Crystal & Space group & Case & Method & Volume [Å³ per atom] & measured \\
\hline
Ca4BiTeSBr & I-4m2 & - & r2SCAN meta-GGA & 30 & - \\
In2AlN2Sb & P3m1 & - & r2SCAN meta-GGA & 19 & - \\
trigonal thallium magnesium yttrium chloride (TlMgYCl6) & P312, trigonal & - & vdW-DF2 & 31 & - \\
orthorhombic ordered NbAs0.125P0.875 & Cmm2, orthorhombic & at 12 GPa & SevenNet-0 (machine-learned potential) & 15 & - \\
cubic barium strontium silicide (BaSrSi) & F-43m, cubic & - & DFT-LDA & 37 & - \\
CdZn5Te6 & R3m & - & GGA-PBEsol & 29 & - \\
orthorhombic MoW2Rh5 intermetallic & Amm2, orthorhombic & - & r2SCAN meta-GGA & 14 & - \\
3R-WSe2 & - & - & HSE06+D3(BJ) & 19 & WSe2 (P63/mmc): volume = 20.15 Å³/atom (diffraction) \\
orthorhombic Ru2CuAl3 intermetallic & Amm2, orthorhombic & - & GGA-PBEsol & 13 & - \\
tetragonal ScPd4InGa2 intermetallic & P4/mmm, tetragonal & - & MACE-MPA-0 (machine-learned potential) & 16 & - \\
Li2HfI6 & P-31m & - & r2SCAN+rVV10 & 34 & - \\
wurtzite AlP & P63mc & at 6 GPa & r2SCAN meta-GGA & 19 & - \\
AlB2-type MoB2 & - & - & HSE06 hybrid DFT & 9 & volume = 8.27 Å³/atom (diffraction) \\
Al2In2PAsSb2 & Cm & - & GGA-PBEsol & 28 & - \\
NaAgO2 & C2/m & - & HSE06 hybrid DFT & 13 & - \\
tetragonal Nb4N3 & - & - & HSE06 hybrid DFT & 12 & - \\